C2 Hf1 Ti1 (space group C2/m, #12), +1.2% biaxial strain in the (100) plane; DFT (r2SCAN); cell parameter a: 10.48 Å; b-axis lattice constant: 3.222 Å; c-axis length: 5.570 Å; crystallographic density D_x: 8.982 g/cm3; mean nearest-neighbor separation: 2.224 Å; shortest C nearest-neighbour distance: 2.198 Å
Mn2 O9 Sr3 W1 (space group P6₃mc, #186); PBE+U; volume per atom: 13 Å^3/atom
Br2 Cl1 Cs1 Sc1 (space group P4/mmm, #123); DFT (r2SCAN); electronic density of states near the Fermi level (within about 0.2 eV): 0.526 states/eV per atom
alpha-lithium metaaluminate (space group R3̄m, #166), -2.4% biaxial strain in the (0001) plane; rigid-ion Morse (force field); volume per atom: 8 Å^3/atom; vs measured: unstrained LiAlO2 (P41212): volume 10.43 Å³/atom (345 K, diffraction)
BaSrTi₂O₆ (BST 50/50) (space group P4/mmm, #123); r2SCAN+D3(BJ) (remark: doubtful); directionally averaged hole effective mass (harmonic mean): 1.191 m₀
CoVAsO6 (space group Cc); DFT-PBE (remark: doubtful: it includes the strain energy of another functional's geometry); E_f: -1.4 eV/atom
C1 Ge2 Pb1 (space group P3m1, #156), at 1.5 GPa; rev-vdW-DF2; volume per atom: 19 Å^3/atom
Ag1 Bi1 Cl4 (space group C2/m, #12); vdW-DF-C09; minimum optical phonon frequency ω_min at the Γ point (imaginary modes negative): 22.53 1/cm
Mo1 S2 Se2 Ta1 (space group P3m1, #156); vdW-DF2 (remark: doubtful: it includes the strain energy of another functional's geometry); E_f: -0.7 eV/atom
Cd1 Cu1 (space group Pm3̄m, #221), +1.5% biaxial strain in the (001) plane; DFT-PBEsol; minimum optical phonon frequency ω_min at the Γ point (imaginary modes negative): 162.0 1/cm
Se1 Te1 V1, 2D form, +1% uniaxial strain along a shortest lattice vector; DFT-PBEsol (remark: doubtful: the gap is so narrow that the bands may be inverted); directionally averaged hole effective mass (harmonic mean): 0.923 m₀
Ir2 Ta1 W1 (space group P4/mmm, #123); DFT-PBE; electronic density of states near the Fermi level (within about 0.2 eV): 0.625 states/eV per atom; average Fermi velocity: 6.216 10⁵ m/s
Ba1 O6 Sn1 Sr1 Ti1 (space group F4̄3m, #216); MACE-MPA-0 (machine-learned potential); E_f: -2.8 eV/atom
Hf1 O8 Ti1 V2 (space group Pm, #6), +2.4% biaxial strain in the (010) plane; PBE+U (remark: doubtful: it includes the strain energy of another functional's geometry); energy relative to the unstrained structure: -1.495 meV atom⁻¹
C1 Cr3 Mo3 N5 (space group P3m1, #156); DFT-PBE; total magnetic moment per atom: 0.6 μB per atom
C6 Hf1 Si5 (space group P3m1, #156); DFT-PBEsol (remark: without LO-TO splitting); ω_max(Γ): 921 1/cm